{"formula": "rock-salt NaCl", "case": "at 4 GPa", "xc": "r2SCAN", "cell volume per atom [A^3/atom]": 20, "lab value": "NaCl (Fm-3m) at ambient pressure: volume 22.43 Å³/atom (diffraction)"}
{"formula": "trigonal ordered Mg0.5Zn0.5Se", "sg": "P3m1", "xc": "PET-OMAD-S (machine-learned potential)", "cell volume per atom [A^3/atom]": 24}
{"formula": "tetragonal Fe1 Zr2", "sg": "I4/mcm", "xc": "PBEsol", "cell volume per atom [A^3/atom]": 18, "lab value": "volume 19.01 Å³/atom (diffraction)"}
{"formula": "trigonal titanium aluminide", "sg": "P-3m1", "case": "2 + 2 superlattice", "xc": "PBE", "cell volume per atom [A^3/atom]": 17}
{"formula": "C54-titanium disilicide", "xc": "PBEsol", "cell volume per atom [A^3/atom]": 14, "lab value": "volume 14.14 Å³/atom (diffraction)"}
{"formula": "hexagonal Ag5 Sr1", "sg": "P6/mmm", "xc": "rev-vdW-DF2", "cell volume per atom [A^3/atom]": 22, "lab value": "volume 21.47 Å³/atom (diffraction)"}
{"formula": "hcp technetium", "xc": "PBE", "cell volume per atom [A^3/atom]": 14, "lab value": "volume 14.30 Å³/atom (diffraction)"}
{"formula": "tetragonal Li1 P1 Sn1", "sg": "P4/nmm", "xc": "r2SCAN", "cell volume per atom [A^3/atom]": 22}
{"formula": "antifluorite Rb2Te", "sg": "Fm-3m", "case": "-1% uniaxial strain along [001]", "xc": "PBEsol", "cell volume per atom [A^3/atom]": 50}
{"formula": "rock-salt RbBr", "sg": "Fm-3m", "xc": "revPBE+D3(BJ)", "cell volume per atom [A^3/atom]": 43, "lab value": "volume 40.65 Å³/atom (diffraction)"}
{"formula": "cubic Ca3 N1 Si1", "sg": "Pm-3m", "xc": "r2SCAN", "cell volume per atom [A^3/atom]": 22}
{"formula": "3C-silicon carbide", "case": "+2% uniaxial strain along [110]", "xc": "GFN1-xTB (tight binding)", "cell volume per atom [A^3/atom]": 11, "lab value": "unstrained SiC (F-43m): volume 10.35 Å³/atom (diffraction)"}
{"formula": "half-Heusler titanium cobalt antimonide", "case": "-1.2% biaxial strain in the (001) plane", "xc": "rVV10", "cell volume per atom [A^3/atom]": 17}
{"formula": "trigonal Al2 C1 N1 Nb4", "sg": "P-3m1", "xc": "r2SCAN", "cell volume per atom [A^3/atom]": 14}
{"formula": "φ-AgIn2", "sg": "I4/mcm", "xc": "r2SCAN", "cell volume per atom [A^3/atom]": 22, "lab value": "volume 22.17 Å³/atom (diffraction)"}
{"formula": "RbScS2", "sg": "R-3m", "xc": "PET-OMAD-S (machine-learned potential)", "cell volume per atom [A^3/atom]": 23, "lab value": "volume 23.98 Å³/atom (293 K, diffraction)"}
{"formula": "face-centered cubic gold", "xc": "LDA", "cell volume per atom [A^3/atom]": 17, "lab value": "volume 16.88 Å³/atom (293 K, diffraction)"}
{"formula": "tetragonal Ta1 W1", "sg": "P4/nmm", "case": "2 + 2 superlattice", "xc": "LDA", "cell volume per atom [A^3/atom]": 16}
{"formula": "antifluorite lithium sulphide", "sg": "Fm-3m", "case": "at 6 GPa", "xc": "MS2", "cell volume per atom [A^3/atom]": 14, "lab value": "Li2S (Fm-3m) at ambient pressure: volume 15.62 Å³/atom (diffraction)"}
{"formula": "vacancy-ordered double perovskite Cs2SnCl6", "sg": "Fm-3m", "case": "at 6 GPa", "xc": "PET-OMAD-S (machine-learned potential)", "cell volume per atom [A^3/atom]": 24, "lab value": "Cs2SnCl6 (Fm-3m) at ambient pressure: volume 30.97 Å³/atom (diffraction)"}
{"formula": "monoclinic Ag1 Al5", "sg": "P2/m", "xc": "PBEsol", "cell volume per atom [A^3/atom]": 16}
{"formula": "tetragonal Al2 As1 In1 P2", "sg": "I-4m2", "xc": "PBEsol", "cell volume per atom [A^3/atom]": 23}
{"formula": "tetragonal ordered Sc0.25In0.25Al0.5N", "sg": "P4mm", "xc": "PBEsol", "cell volume per atom [A^3/atom]": 10}
{"formula": "AlB2-type TiB2", "sg": "P6/mmm", "xc": "PBE", "cell volume per atom [A^3/atom]": 9, "lab value": "volume 8.59 Å³/atom (diffraction)"}